We ran HSE06+D3(BJ) on W2Se3Te [P1, #1] and found that its calculated largest energy gap near the Fermi level is 1.120 eV and its calculated occupied-unoccupied gap is 1.120 eV.
When the (110) surface of Sr3Pd2Ge4 [C2/m] (7.8 Å film) is calculated with HSE06, the calculated band gap E_g is 0.0 eV.
We ran HSE06 on substitutional Ga on the Al site in manganese aluminum [P4/mmm, #123] (10% Ga-doped) and found that its electronic density of states near the Fermi level (within about 0.4 eV) is 0.392 states/eV per atom, its spin polarisation of the electronic states near the Fermi level is -38.10 %, its total spin magnetic moment of the cell is 36.58 Bohr magnetons and its largest local magnetic moment (spin contribution) is 3.927 Bohr magnetons.
When neutral antisite Te on the Pb sublattice (site 1 of 4) in Pb8S4Se3Te [P-1, #2] (32-atom supercell, elemental reference states) is calculated with rSCAN (remark: doubtful: it includes the strain energy of another functional's geometry), the formation energy is 2.3 eV.
When the (11-20) surface plane of Zr2TiN [P63/mmc, #194] (film 4.8 angstroms in thickness) is calculated with HISS, the calculated band gap E_g is 0.0 eV.
When TaPt9Cu2 [P4/mmm, #123] is calculated with r²SCAN, the electronic density of states near the Fermi level (within about 0.4 eV) is 0.830 states/eV per atom.
We ran GGA-PBEsol on substitutional Sn on the Zn site in hexagonal zinc telluride [P63mc, #186] (1-in-18 replacement) and found that its energy of substitution is 1.5 eV.
When post-perovskite magnesium metagermanate is calculated with vdW-DF2, the volume per atom is 10 Å3/atom. In the lab, MgGeO3 (C2/c) shows a volume of 10.88 Å³/atom (293 K, diffraction).
When Ag substituting for Cu in PuCu2Si2 [I4/mmm] (1 in 10) is calculated with LDA (remark: not the ground state), the electronic density of states near the Fermi level (within about 0.4 eV) is 1.470 states/eV per atom, the spin polarisation of the electronic states near the Fermi level is 81.11 %, the total spin magnetic moment of the cell is 25.4 Bohr magnetons and the largest local magnetic moment (spin contribution) is 4.731 Bohr magnetons.
When a neutral H interstitial in NbTi2C3 [P-3m1] (24-atom cell, from the pure elements) is calculated with r²SCAN, the formation energy is 1.2 eV.
When substitutional Al on the Pt site (site 1 of 2) in RuRh7Pt4 [P-3m1, #164] (6.25% Al-doped) is calculated with GGA-PBEsol, the electronic density of states near the Fermi level (within about 0.4 eV) is 1.340 states/eV per atom.
We ran LDA on substitutional Li on the Au site in SrMgAu2Ge2 [C2/m, #12] (1-in-8 replacement) (remark: doubtful: it includes the strain energy of another functional's geometry) and found that its energy of substitution is 0.4 eV.
When GaSc2Al2N5 [C2/m, #12] is calculated with PET-MAD-S 1.6+D3(BJ) (machine-learned potential), the volume per atom is 10 Å3/atom.
We ran HISS+SOC on the (100) surface of La2ScGe2 [P4/mbm] (14.9 Å film) (remark: doubtful: it includes the strain energy of another functional's geometry) and found that its specific surface energy is 1.3 J/m^2.
We ran SevenNet-l3i5 (machine-learned potential) on the (11-20) surface plane of CsY2TlSe4 [P-6m2, #187] (film 8.3 angstroms in thickness) and found that its specific surface energy is 0.4 J/m^2.
When In4GaAs2Sb3 [Imm2] is calculated with GGA-PBEsol, the Θ_D (elastic) is 213.4 K.